Computed values

With r2SCAN, at 300 K with vibrations, we obtain for Mg3Ni3Al2 (P4/mmm) a volume at 300 K with vibrations by r2SCAN of 14.99 Å³ per atom.

With DFT-r2SCAN, we obtain for the (110) surface plane of AuBi<sub>7</sub>Ag<sub>8</sub>Cs<sub>16</sub>Cl<sub>48</sub> (I4/mmm) a surface energy of 0.22 J/m2.

Calculations on TlCd2O2(BO3) (P2/m) with DFT-r2SCAN yield a bulk modulus of 133 GPa.

With r2SCAN+rVV10, we obtain for Sr<sub>3</sub>Sn<sub>4</sub>As<sub>5</sub> (strontium tin arsenide) (P-3m1) a density of 5.51 g/cm³, an energy above competing phases of 44 meV/atom, a cohesive energy of 3.65 eV/atom and a states at Fermi level of 0.26 per eV per atom.

Calculations on GeS<sub>2</sub> (Ibam) with DFT-r2SCAN yield a volume of 28.3 Å³/atom. In experiments on GeS2 (I-42d), the volume is 22.88 Å³/atom (diffraction).

Calculations on ThCr2Si2-type Ni<sub>2</sub>LaAs<sub>2</sub> with DFT-r2SCAN yield a density of 7.78 g/cm³, a cohesive energy of 4.69 eV/atom and a states at Fermi level of 0.50 per eV per atom.

Calculations on anorpiment (As2S3) (P-1) with DFT-HSE06 yield a calculated band gap of 2.63 eV. Experiment gives As2S3 (amorphous) an optical gap of 2.4 eV (Tauc gap, bulk glass, approximate).

With PBE0, we obtain for GdY2Sc2ZrO8(O2)2 (Cm) a net magnetic moment of 0.00 μB/atom.

Calculations on SnAl<sub>2</sub>In<sub>6</sub>ZnN<sub>10</sub> (P1) (compare: mixture) with LDA against the same mixture relaxed again yield an energy in LDA above the mixture of its competing phases of 21 meV per atom.

With the study of doping limits (r2SCAN+rVV10, against HSE06's band edges), we obtain for CsVN<sub>2</sub> (cesium vanadium nitride) (Fd-3m) a n-type doping limit below the conduction-band bottom of -1.15 eV.

With DFT-r2SCAN, we obtain for the (100) surface plane of SrLi<sub>2</sub>SiO<sub>4</sub> (Ama2) (remark: may be polar) a surface energy of 2.45 J/m2.

With DFT-r2SCAN, we obtain for ZrO<sub>2</sub> (zirconium oxide) (Pbcn) a bulk modulus of 142 GPa. In the lab, ZrO2 (ZrO2 type, 7-coordinated, P21/c) shows a bulk modulus of 210 GPa.

With DFT-r2SCAN, we obtain for UB2 (P6/mmm) (remark: the magnetic order is undecided) a largest atomic moment of 1.02 μB, a magnetisation of 0.42 T, a size of the spin polarisation at Fermi level of 20 % and a lead of parallel spins over the best other order of 2 meV per magnetic atom.

With DFT-HSE06, we obtain for GaLaCaSiN<sub>4</sub> (I-4) a volume of 13.1 Å³/atom.

Calculations on rhombohedral perovskite TiHgO<sub>3</sub> (R-3c) with DFT-r2SCAN yield a bulk modulus of 205 GPa.

Calculations on GaB31N32 (P-43m) with DFT-r2SCAN yield a net magnetic moment of 0.00 μB/atom.

With r2SCAN+rVV10, we obtain for Mg<sub>2</sub>CoCuSb<sub>2</sub> (magnesium cobalt copper antimonide) (P-4m2) a density of 6.09 g/cm³, an energy above competing phases of 78 meV/atom, a cohesive energy of 3.29 eV/atom and a states at Fermi level of 0.40 per eV per atom.

With DFT-HSE06, we obtain for Th<sub>3</sub>LaCN<sub>3</sub> (Pm-3m) a calculated band gap of 0.00 eV.

With r2SCAN+rVV10, we obtain for the (10-16) surface of AlAs (P63mc) a surface energy of 1.11 J/m2.

Calculations on Cr<sub>4</sub>ZnTeS<sub>7</sub> (R3m) with DFT-r2SCAN yield a shear modulus of 34 GPa and a Young's modulus of 88 GPa.

Calculations on ThSiSe (P4/nmm) with DFT-r2SCAN yield a net magnetic moment of 0.00 μB/atom.

Calculations on LuLaB<sub>2</sub>O<sub>6</sub> (P2<sub>1</sub>/c) with DFT-r2SCAN yield a shear modulus of 85 GPa and a Young's modulus of 218 GPa.

Calculations on NbCo<sub>4</sub>P<sub>2</sub> (niobium cobalt phosphide) (P4<sub>2</sub>/mnm) with r2SCAN, with faces that a learned potential relaxed and DFT didn't yield a formation energy of a 5 nm particle, from slabs that a learned potential relaxed and DFT didn't of -0.286 eV per atom.

Calculations on the (01-18) surface plane of La<sub>2</sub>NS (R-3m) with DFT-r2SCAN yield a surface energy of 0.59 J/m2.